{"compound": "Ga2ScN3", "space_group": "P63mc", "system": "As(N) defect (next to 3 Ga and 1 Sc), on 1 of 24 sublattice sites", "method": "r2SCAN", "substitution energy [eV]": 1.9}
{"compound": "GeSnPCl(11-20) surface", "space_group": "R3m", "system": "t_film = 7.8 Å", "method": "PBE", "ionization potential [eV]": 4.6}
{"compound": "WMoO6", "space_group": "Pm", "system": "sheet, 1 layer", "method": "r2SCAN", "remark": "doubtful", "electron affinity [eV]": 7.6}
{"compound": "SnCd2Se2Te", "space_group": "P3m1", "method": "PBE", "density of states within about 0.4 eV of the Fermi level [states/eV per atom]": 0.133}
{"compound": "MgInAlO4", "space_group": "R3m", "system": "Cu(i)^{×} defect, 28-atom supercell, elemental reference states", "method": "MACE-MPA-0+D3(BJ) (machine-learned potential)", "formation energy [eV]": 4.4}
{"compound": "LiMoC2", "space_group": "R-3m", "method": "r2SCAN", "density of states within about 0.2 eV of the Fermi level [states/eV per atom]": 0.333, "mean Fermi velocity [10⁵ m/s]": 4.603}
{"compound": "NbW2MoSe8", "space_group": "Pmm2", "system": "v(Se)^{×} defect (site 1 of 4), 24-atom host supercell", "method": "PBE", "remark": "doubtful", "density of states within about 0.4 eV of the Fermi level [states/eV per atom]": 0.329}
{"compound": "rock-salt TiC", "space_group": "Fm-3m", "system": "(001) surface, 8.6 Å film", "method": "vdW-DF-C09", "work function [eV]": 4.4, "measured": "work function 3.8 eV ((001) face, experiment quoted from Oshima et al.)"}
{"compound": "CeAlSi(110) surface", "space_group": "I41md", "system": "t_film = 4.4 Å", "method": "PBEsol", "mean distance to the nearest neighbour [Å]": 2.612, "distance between the film's outermost nuclei [Å]": 2.976, "shortest distance between two atoms [Å]": 2.421}
{"compound": "Ag", "system": "(0001)-oriented film, thickness ~12 Å, Cu replacing the outermost Ag atoms", "method": "PBE", "density of states within about 0.2 eV of the Fermi level [states/eV per atom]": 0.333}
{"compound": "C54 TiGe2", "space_group": "Fddd", "system": "(010) surface, 10.7 Å film", "method": "PBEsol", "density of states within about 0.2 eV of the Fermi level [states/eV per atom]": 0.526}
{"compound": "Fe3Co2Pd", "space_group": "Cmmm", "method": "PBE", "volume [Å³/atom]": 12}
{"compound": "ramsdellite MnO2", "space_group": "Pnma", "system": "(001) surface, 9.3 Å film", "method": "PBEsol", "remark": "not the ground state", "surface energy [J/m2]": 0.7}
{"compound": "Pt7PdGeSi7", "space_group": "Pm", "method": "SCAN", "density of states within about 0.4 eV of the Fermi level [states/eV per atom]": 0.253}
{"compound": "fluorite-type SrF2(111) surface", "system": "t_film = 10.1 Å", "method": "HSE06@PBE", "ionization potential [eV]": 9.5, "measured": "SrF2 (Fm-3m): ionisation energy 10.96 eV (printed as work function, counted from valence band top)"}
{"compound": "Bi2Te2Se", "space_group": "R-3m", "system": "2D sheet, thickness of 3 layers", "method": "LDA", "ionization potential [eV]": 5.1}